Li3Ag3Sn2 (Pmm2) / PET-OMAD-S (machine-learned potential) / shear modulus (VRH average) 34.01 GPa / aggregate Young's modulus Y (VRH) 85.68 GPa
hexagonal CuNiCo2 (P-6m2, hexagonal) / SevenNet-0 (machine-learned potential) / shear modulus (VRH average) 65.22 GPa / aggregate Young's modulus Y (VRH) 178.4 GPa / elastic stiffness c11 337.0 GPa / elastic stiffness c12 214.1 GPa / elastic stiffness c13 144.4 GPa / elastic stiffness c33 351.8 GPa
wurtzite SiGe / GFN1-xTB (tight binding) / shear modulus (VRH average) 37.86 GPa / aggregate Young's modulus Y (VRH) 97.34 GPa / ΔE (vs. P3m1 phase) 13.85 meV/atom
MoZrN2 (P-6m2) / MACE-MPA-0 (machine-learned potential) (remark: doubtful: it relaxed to a cell whose proportions differ from the given one's by over 8%) / shear modulus (VRH average) 88.79 GPa / aggregate Young's modulus Y (VRH) 235.1 GPa / elastic stiffness c11 383.1 GPa / elastic stiffness c12 214.5 GPa / elastic stiffness c13 170.6 GPa / elastic stiffness c33 228.4 GPa
cubic FePd (iron palladium) (Pm-3m, cubic) / EAM (force field) (remark: not the ground state) / shear modulus (VRH average) 42.67 GPa / aggregate Young's modulus Y (VRH) 118.2 GPa / ΔE (vs. P63/mmc phase) -42.41 meV/atom
orthorhombic ZnMgO2 (Pmn2_1, orthorhombic) / WC / shear modulus (VRH average) 27.59 GPa / aggregate Young's modulus Y (VRH) 76.36 GPa
hexagonal Cd5Ni5Sr2 (P-6m2, hexagonal) / SevenNet-l3i5 (machine-learned potential) / shear modulus (VRH average) 21.69 GPa / aggregate Young's modulus Y (VRH) 58.32 GPa / elastic stiffness c11 78.05 GPa / elastic stiffness c12 42.96 GPa / elastic stiffness c13 54.45 GPa / elastic stiffness c33 124.8 GPa
monoclinic AlGaYN3 (Cm, monoclinic) / MACE-MPA-0 (machine-learned potential) / shear modulus (VRH average) 64.81 GPa / aggregate Young's modulus Y (VRH) 169.8 GPa / Poisson's ratio (Voigt–Reuss–Hill average) 0.310 / longitudinal wave speed c_L in a polycrystal 6.979 km s⁻¹ / S-wave velocity of the polycrystalline material 3.661 km s⁻¹ / Debye temperature from elastic constants 518.1 K
rhombohedral Al2YScO6 (R3, rhombohedral) / MACE-MPA-0 (machine-learned potential) / shear modulus (VRH average) 95.99 GPa / aggregate Young's modulus Y (VRH) 239.9 GPa / elastic stiffness c11 352.1 GPa / elastic stiffness c12 150.1 GPa / elastic stiffness c13 78.37 GPa / elastic stiffness c33 202.0 GPa
rhombohedral AlGaP2 (R3m, rhombohedral) / DFT (PBE) / shear modulus (VRH average) 48.94 GPa / aggregate Young's modulus Y (VRH) 121.9 GPa / elastic stiffness c11 153.8 GPa / elastic stiffness c12 47.59 GPa / elastic stiffness c13 38.14 GPa
rhombohedral Ni3Co3FeMn (R-3m, rhombohedral) / MEAM (force field) / shear modulus (VRH average) 82.65 GPa / aggregate Young's modulus Y (VRH) 218.4 GPa / elastic stiffness c11 329.7 GPa / elastic stiffness c12 146.0 GPa / elastic stiffness c13 138.8 GPa / elastic stiffness c33 328.1 GPa
rutile stannic oxide / PET-MAD-S 1.6 (machine-learned potential) / shear modulus (VRH average) 98.51 GPa / aggregate Young's modulus Y (VRH) 254.1 GPa; vs measured: shear modulus 98 GPa (polycrystal, ultrasonic), Young's modulus 263 GPa (298 K)
trigonal SiSSe (P3m1, trigonal), using the GeSSe cell parameters / PBE+D3(BJ) / shear modulus (VRH average) 25.07 GPa / aggregate Young's modulus Y (VRH) 58.45 GPa / elastic stiffness c11 123.3 GPa / elastic stiffness c12 26.99 GPa / elastic stiffness c13 4.74 GPa
trigonal NbHf5C3N3 (P3m1, trigonal) / MACE-MPA-0 (machine-learned potential) / shear modulus (VRH average) 168.1 GPa / aggregate Young's modulus Y (VRH) 417.4 GPa / elastic stiffness c11 496.2 GPa / elastic stiffness c12 166.9 GPa / elastic stiffness c13 155.2 GPa / elastic stiffness c33 473.1 GPa
In3GaN3As (P3m1) / DFT (r2SCAN) (remark: doubtful: the cell is unstable against strain in DFT) / shear modulus (VRH average) 43.90 GPa / aggregate Young's modulus Y (VRH) 116.1 GPa / elastic stiffness c11 169.2 GPa / elastic stiffness c12 76.43 GPa / elastic stiffness c13 67.59 GPa / elastic stiffness c33 221.6 GPa
rhombohedral Nb4TaN5 (R-3m, rhombohedral) / PET-OMat-S (machine-learned potential) / shear modulus (VRH average) 72.41 GPa / aggregate Young's modulus Y (VRH) 199.7 GPa / elastic stiffness c11 372.7 GPa / elastic stiffness c12 205.9 GPa / elastic stiffness c13 251.5 GPa / elastic stiffness c33 308.7 GPa
rhombohedral MgSnO3 (magnesium metastannate) (R3m, rhombohedral) / rigid-ion Morse (force field) (remark: doubtful: the cell is unstable against strain in DFT) / shear modulus (VRH average) 64.46 GPa / aggregate Young's modulus Y (VRH) 165.7 GPa / elastic stiffness c11 236.5 GPa / elastic stiffness c12 88.67 GPa / elastic stiffness c13 72.64 GPa / elastic stiffness c33 220.7 GPa
rhombohedral MoTiLi2O6 (R3, rhombohedral) / PET-OMAD-S+D3(BJ) (machine-learned potential) / shear modulus (VRH average) 64.83 GPa / aggregate Young's modulus Y (VRH) 165.3 GPa / elastic stiffness c11 225.4 GPa / elastic stiffness c12 60.15 GPa / elastic stiffness c13 75.79 GPa / elastic stiffness c33 230.7 GPa
trigonal Mg3SeTe2 (P3m1, trigonal) / PET-OMat-S+D3(BJ) (machine-learned potential) / shear modulus (VRH average) 11.65 GPa / aggregate Young's modulus Y (VRH) 31.88 GPa / elastic stiffness c11 60.23 GPa / elastic stiffness c12 33.46 GPa / elastic stiffness c13 27.39 GPa / elastic stiffness c33 65.35 GPa
trigonal BAlAs2 (P3m1, trigonal) / DFT (PBE) / shear modulus (VRH average) 57.86 GPa / aggregate Young's modulus Y (VRH) 141.2 GPa / elastic stiffness c11 158.4 GPa / elastic stiffness c12 40.02 GPa / elastic stiffness c13 34.10 GPa
rhombohedral Ge3SiC (R3m, rhombohedral) / PET-OMat-S (machine-learned potential) / shear modulus (VRH average) 52.41 GPa / aggregate Young's modulus Y (VRH) 129.4 GPa / elastic stiffness c11 143.4 GPa / elastic stiffness c12 43.63 GPa / elastic stiffness c13 41.66 GPa / elastic stiffness c33 197.8 GPa
hexagonal B6N5P (P-62m, hexagonal) / GFN1-xTB (tight binding) / shear modulus (VRH average) 70.71 GPa / aggregate Young's modulus Y (VRH) 177.4 GPa / elastic stiffness c11 749.5 GPa / elastic stiffness c12 241.8 GPa / elastic stiffness c13 3.55 GPa
B1 yttrium mononitride / LAK / shear modulus (VRH average) 124.1 GPa / aggregate Young's modulus Y (VRH) 298.3 GPa / elastic stiffness c11 322.7 GPa / elastic stiffness c12 88.63 GPa / elastic stiffness c44 129.1 GPa
wurtzite magnesium telluride / MS2 / shear modulus (VRH average) 13.26 GPa / aggregate Young's modulus Y (VRH) 35.65 GPa / elastic stiffness c11 57.01 GPa / elastic stiffness c12 31.11 GPa / elastic stiffness c13 25.80 GPa